Simulation summary

Compound	Space group	System	Method	Result	measured
ZrSO	Pnma	-	PET-MAD-S 1.6+D3(BJ) (machine-learned potential)	incompressibility 108 GPa	-
TaCrIr6	P4/mmm	-	PBEsol	incompressibility 349 GPa	-
In$_{2}$Al$_{4}$N$_{5}$As	P3m1, no. 156	with the lattice vectors of Ga$_{2}$Al$_{4}$N$_{5}$As	PBEsol	density of electronic states g(E) within roughly 0.4 eV on either side of the Fermi level 0.136 states/eV per atom	-
CoIn$_{2}$GeO$_{6}$	R3, no. 146	-	HSE06	calculated band gap 2.50 eV	-
ZrTiZnGa	I-4m2, no. 119	-2.4% isotropic strain within the (001) plane	PBEsol	density of electronic states g(E) within roughly 0.2 eV on either side of the Fermi level 0.761 states/eV per atom; Fermi velocity averaged over the Fermi surface 3.701 10⁵ m/s; strain energy 8.494 meV/atom; average in-plane stress (tensile positive) -3.393 GPa	-
YAB (YAl$_{3}$B$_{4}$O$_{12}$)	-	P = 4 GPa	PBEsol	volume per atom 8.8 Å3/atom	YAl3B4O12 (R32) at ambient pressure: volume 9.02 Å³/atom (diffraction)
FeZr$_{2}$Ga$_{2}$	P4/mbm, no. 127	-	PBEsol	formation energy from the elements -0.45 eV/atom	-
Pt2CuAl4	R-3m	-	PBEsol	formation energy from the elements -0.78 eV/atom	-
RhCo$_{2}$Ir$_{9}$	P4/mmm, no. 123	-	r2SCAN	volume per atom 13.6 Å3/atom	-
BaSe	P6$_{3}$/mmc, no. 194	-	PBEsol	cell length a 4.491 angstrom; unit cell dimension c 7.936 angstrom; density ρ 5.183 g/cm^3; mean NN distance 3.265 angstrom	BaSe (B1, Fm-3m): density 5.02 g/cm³
Na2AgAuTe2	P-6m2	-	HSE06	volume per atom 27.0 Å3/atom	-
Ir2Ag3Cu2	C2/m	-	TM	calculated band gap 0.00 eV	-